Calculated properties

Within DFT-HSE06, ZnBe3Se4 (zinc beryllium selenide) in P-43m, no. 215 is found to have a computed minimum direct band gap of 3.56 eV.
Within DFT-HSE06, YZnScO4 (yttrium zinc scandium oxide) in R3m, no. 160 is found to have a computed minimum direct band gap of 4.59 eV and a theoretical density of 4.75 g cm⁻³.
Within r2SCANh, PbThO3 (lead thorium oxide) in P4/nmm, no. 129 is found to have a computed minimum direct band gap of 3.52 eV, a theoretical density of 9.39 g cm⁻³ and an energy relative to competing phases of 22 meV per atom.
ScInF6 (scandium indium fluoride) in I4/m, no. 87 was studied in r2SCAN0, where its computed minimum direct band gap equals 9.79 eV, its theoretical density equals 3.48 g cm⁻³ and its energy relative to competing phases equals 2 meV per atom.
MgAs2 (magnesium arsenide) in I4122, no. 98 was studied in DFT-HSE06, where its computed minimum direct band gap equals 1.50 eV.
Within DFT-HSE06, KLuTiO4 (potassium lutetium titanium oxide) in P21/m, no. 11 is found to have a computed minimum direct band gap of 4.07 eV and a theoretical density of 5.80 g cm⁻³.
Within r2SCAN+rVV10, RbLaHf2O6 (rubidium lanthanum hafnium oxide) in Amm2, no. 38 (treated as non-magnetic) is found to have a computed minimum direct band gap of 4.19 eV.
Within DFT-HSE06, SrIn2AsP in P-3m1, no. 164 is found to have a computed minimum direct band gap of 0.64 eV.
Within r2SCAN+U, Cr4Ge2O9 in C2, no. 5 is found to have a computed minimum direct band gap of 1.13 eV.
Within DFT-HSE06, Sr2NiN2 (strontium nickel nitride) in I4/mmm, no. 139 is found to have a computed minimum direct band gap of 2.80 eV.
Within r2SCANh, LaTaN3 (lanthanum tantalum nitride) in P21/c, no. 14 is found to have a computed minimum direct band gap of 1.49 eV, a computed fundamental gap including spin–orbit effects of 1.40 eV, a theoretical density of 8.83 g cm⁻³ and an energy relative to competing phases of 60 meV per atom.
CsKSi2 (cesium potassium silicide) in C2/c, no. 15 was studied in DFT-HSE06, where its computed minimum direct band gap equals 2.01 eV.
Within DFT-r2SCAN, dipotassium hexachlororhenate (K2ReCl6) in P21/c, no. 14 is found to have a computed minimum direct band gap of 2.02 eV.
antiperovskite Sr3BiN was studied in DFT-HSE06, where its computed minimum direct band gap equals 0.94 eV, its theoretical density equals 5.68 g cm⁻³ and its energy relative to competing phases equals -153 meV per atom. As measured, it has a band gap of 0.89 eV (powder, diffuse reflectance).
Within HSEsol, BaAgSb (barium silver antimonide) in P63/mmc, no. 194 is found to have a computed minimum direct band gap of 1.04 eV, a computed fundamental gap including spin–orbit effects of 0.25 eV, a theoretical density of 6.63 g cm⁻³ and an energy relative to competing phases of -133 meV per atom.
KBe4F9 (potassium beryllium fluoride) in P-6c2, no. 188 was studied in r2SCAN0, where its computed minimum direct band gap equals 11.16 eV, its theoretical density equals 2.64 g cm⁻³ and its energy relative to competing phases equals 47 meV per atom.
Within r2SCAN+rVV10, antifluorite dipotassium telluride is found to have a computed minimum direct band gap of 2.60 eV.
Sr2(HSO4)2(SO4) in C2/c was studied in r2SCAN+rVV10, where its computed minimum direct band gap equals 6.20 eV.
KPd2Br4Cl in Cc, no. 9 was studied in DFT-HSE06, where its computed minimum direct band gap equals 2.18 eV.
Within DFT-HSE06, Co3Hf3SbTe3 in R3m is found to have a computed minimum direct band gap of 1.19 eV.
LuSbO4 in P2/c, no. 13 was studied in DFT-HSE06, where its computed minimum direct band gap equals 4.44 eV.
CaGa2Te4 (calcium gallium telluride) in I-4, no. 82 was studied in DFT-HSE06, where its computed minimum direct band gap equals 2.50 eV.
V3TeBr7 in P3m1, no. 156 was studied in DFT-HSE06, where its computed minimum direct band gap equals 1.38 eV.
Cs3OI in P63/mmc, no. 194 was studied in DFT-HSE06, where its computed minimum direct band gap equals 2.94 eV.
Within DFT-HSE06, BaNiP2 (barium nickel phosphide) in Pmma, no. 51 is found to have a computed minimum direct band gap of 1.28 eV.
Be11CP6 in R3, no. 146 was studied in DFT-r2SCAN, where its computed minimum direct band gap equals 2.12 eV.
Within r2SCANh, Ba2N2(CN2) in P2/c is found to have a computed minimum direct band gap of 1.53 eV and a theoretical density of 4.17 g cm⁻³.
CaGeN2 in I-42d was studied in DFT-HSE06, where its computed minimum direct band gap equals 4.03 eV.
Within DFT-HSE06, Na2SiSe3 in C2/m, no. 12 is found to have a computed minimum direct band gap of 2.76 eV.
MoSiO5 in P4/nmm, no. 129 was studied in DFT-HSE06, where its computed minimum direct band gap equals 3.57 eV.
Ba2MgF6 (barium magnesium fluoride) in Fm-3m, no. 225 was studied in DFT-HSE06, where its computed minimum direct band gap equals 8.69 eV, its theoretical density equals 5.07 g cm⁻³ and its energy relative to competing phases equals 89 meV per atom.
Within DFT-PBE, KCuMnS2 (potassium copper manganese sulfide) in Cmmm, no. 65 is found to have a computed minimum direct band gap of 0.46 eV.